First-principles data

* Ge4Sn2S4TeSe [No. 8]: PBEsol lattice parameter a 21.09 Å, cell parameter along the b axis 3.944 Å, c 6.810 Å, crystal density 5.339 g/cm³, mean nearest-neighbour distance 2.663 Å, angle between the a and c axes of the conventional cell 108.6 °
* Al2GaInSb4 [No. 115], under 2 GPa pressure: PBEsol theoretical bandgap 0.53 eV
* In3Ga2AsBi4 [R3m]: PET-MAD-S 1.6 (machine-learned potential) frequency of the lowest Γ-point optical mode (negative values denote imaginary frequencies) 22.36 cm-1
* YAgGa [P63/mmc]: PBEsol volume 20.4 A^3/atom
* Ag3Ni [No. 47]: LDA theoretical bandgap 0.00 eV
* RuLaSi3 [No. 107]: HSE12s theoretical bandgap 0.00 eV; vs experiment: band gap 0 eV (a metal, no gap)
* Ca2HgZnTe4 [R3m]: evGW0@r2SCAN theoretical bandgap 1.54 eV
* TiZr4 [I4/m]: HSE06 bulk elastic modulus 94 GPa
* GaInCdSe2Te2 [No. 5]: r²SCAN theoretical bandgap 1.41 eV
* BiIn2SbSe4 [No. 10], +0.8% biaxial strain parallel to (001): PBEsol frequency of the lowest Γ-point optical mode (negative values denote imaginary frequencies) 38.20 cm-1
* L10 FeNi: r2SCAN+SOC electronic density of states near the Fermi level (within about 0.2 eV) 0.638 states/eV per atom, max. atomic spin moment ms 2.926 Bohr magnetons, maximum magnitude of the site-projected orbital moment 0.043 Bohr magnetons; vs experiment: FeNi (alloy, Fm-3m): ordered moment 2.6 μB (for Fe, neutron diffuse scattering)
* GaRhSc [No. 187]: HSE06 volume 16.7 A^3/atom
* Ti3ZrS8 [No. 1]: mBJ hole eff. mass (directional harmonic avg.) 0.883 m_e
* Pb3CdSe3Te [R3m]: r²SCAN frequency of the lowest Γ-point optical mode (negative values denote imaginary frequencies) 33.69 cm-1
* MoZr3S4Se2Te2 [No. 1]: r2SCAN+D3(BJ) crystal density 5.245 g/cm³, mean nearest-neighbour distance 2.574 Å, lattice parameter a 6.794 Å, cell parameter along the b axis 7.162 Å, c 7.176 Å, mean separation ⟨d⟩ between molybdenum and its 6 closest neighbors 2.597 Å
* Cd3Pd2 [No. 164]: PBEsol ΔEf -0.29 eV atom⁻¹